DFT results

HSE06 hybrid DFT gives Ag2Al (Pmmn, orthorhombic) (under biaxial strain of -1.5% in the (001) plane) a DOS within ~0.2 eV of E_F of 0.288 states/eV per atom.
r2SCAN meta-GGA predicts that Ru3Ni2Cu (P4mm) (-1.5% biaxial strain in the (001) plane) has a cell volume per atom of 12.2 A^3/atom.
r2SCAN meta-GGA predicts that ordered Mg0.5Zn0.5LaIn (Cmcm, orthorhombic) has a ρ_calc of 5.946 g/cm^3, an average nearest-neighbor distance ⟨d_NN⟩ of 3.044 angstrom, a cell length a of 16.11 angstrom, a length of lattice vector b of 6.425 angstrom and a unit-cell edge length c of 6.447 angstrom.
r2SCAN+D3(BJ) gives Cu2BiSbS2Cl4 (Amm2, orthorhombic) a cell length a of 8.431 angstrom, a length of lattice vector b of 3.921 angstrom, a unit-cell edge length c of 12.88 angstrom, a ρ_calc of 5.179 g/cm^3 and an average nearest-neighbor distance ⟨d_NN⟩ of 2.457 angstrom.
HSE06 hybrid DFT gives LaIn2BiSe4 (P2/m, monoclinic) (under biaxial strain of -1.2% in the (010) plane) a strong-absorption onset (α = 10 μm⁻¹) of 1.594 eV, a reflectance at 589 nm of 44.26 %, a refractive index at 589 nm of 4.392, an Im(ñ) at 589 nm of 1.564, a refractive index at 193 nm of 1.033 and an Im(ñ) at 193 nm of 2.018.
DFT (PBEsol) gives MnAc2O4 (I4/mmm, tetragonal) a bulk elastic modulus of 135 GPa.
r2SCAN meta-GGA predicts that Ta3W13 (Amm2) (at 10 GPa) has a DOS within ~0.4 eV of E_F of 0.360 states/eV per atom.
r2SCAN meta-GGA gives KRhF6 (R-3, rhombohedral) (ε_biax = +2% in the (10-10) plane, all other strains zero) a net magnetization of 0.25 μ_B/atom.
DFT (PBEsol) predicts that Al2RuCu2 (I4/mmm) (on the lattice of Al2CoCu2) has an average nearest-neighbor distance ⟨d_NN⟩ of 2.480 angstrom and an average distance from the Ru site to its 14 nearest neighbors of 2.666 angstrom.
HSE06 hybrid DFT predicts that Ta2MnSe4 (C2/m, monoclinic) (120° spiral spin structure) has a calculated electronic band gap of 0.00 eV.
MACE-MPA-0 (machine-learned potential) predicts that Ca2Nb2O7 (C2/m, monoclinic) (under biaxial strain of -2% in the (001) plane) has a cell volume per atom of 16.4 A^3/atom. Measurements on unstrained Ca2Nb2O7 (Pna21) find a volume of 12.72 Å³/atom (diffraction).
r2SCAN meta-GGA predicts that HfMnGaC (P-6m2, hexagonal) (ferromagnetic configuration) (remark: doubtful) has a ΔE_f of -0.40 eV atom⁻¹.